Simulation summary

Within PBEsol, Al4GaP4As (R3m) (at 4 GPa) (remark: without LO-TO splitting) is found to have a maximum zone-center phonon frequency (no LO-TO splitting) of 487 cm⁻¹. AlInS3 (Cm) (-3% uniaxial strain along [010]) was studied in PBE+D3(BJ) (remark: without LO-TO splitting), where its maximum zone-center phonon frequency (no LO-TO splitting) equals 409 cm⁻¹. rhombohedral MoS2 was studied in r²SCAN+rVV10 (remark: without LO-TO splitting), where its maximum zone-center phonon frequency (no LO-TO splitting) equals 469 cm⁻¹. In the lab, MoS2 (P63/mmc) shows a highest zone-centre phonon of 470 cm⁻¹ (300 K, infrared reflectivity). NbNaS2 (P63/mmc) was studied in PBEsol (remark: without LO-TO splitting), where its maximum zone-center phonon frequency (no LO-TO splitting) equals 420 cm⁻¹. NiPtCoCu (Pmmm) was studied in PET-OMat-S (machine-learned potential) (remark: without LO-TO splitting), where its maximum zone-center phonon frequency (no LO-TO splitting) equals 235 cm⁻¹. Within PBEsol, zinc-blende HfC (F-43m) (+1.2% uniaxial strain along [111]) (remark: without LO-TO splitting) is found to have a maximum zone-center phonon frequency (no LO-TO splitting) of 564 cm⁻¹. Al8Co3Ir5 (Pmmm) was studied in SevenNet-l3i5 (machine-learned potential) (remark: without LO-TO splitting), where its maximum zone-center phonon frequency (no LO-TO splitting) equals 444 cm⁻¹. 1T-SnSe2 (P-3m1) (+1.5% uniaxial strain along [11-20]) was studied in MACE-MPA-0+D3(BJ) (machine-learned potential) (remark: without LO-TO splitting), where its maximum zone-center phonon frequency (no LO-TO splitting) equals 210 cm⁻¹. Within PET-OMAD-S (machine-learned potential), W3Nb (P2/m) (remark: without LO-TO splitting) is found to have a maximum zone-center phonon frequency (no LO-TO splitting) of 234 cm⁻¹. ScAsO4 (I41/a) was studied in MACE-MPA-0 (machine-learned potential) (remark: without LO-TO splitting), where its maximum zone-center phonon frequency (no LO-TO splitting) equals 755 cm⁻¹. Mo5Ta3 (Pmmm) was studied in PET-MAD-S 1.6 (machine-learned potential) (remark: without LO-TO splitting), where its maximum zone-center phonon frequency (no LO-TO splitting) equals 220 cm⁻¹. CrRh2O4 (Fd-3m) was studied in MACE-MPA-0 (machine-learned potential) (remark: without LO-TO splitting), where its maximum zone-center phonon frequency (no LO-TO splitting) equals 485 cm⁻¹.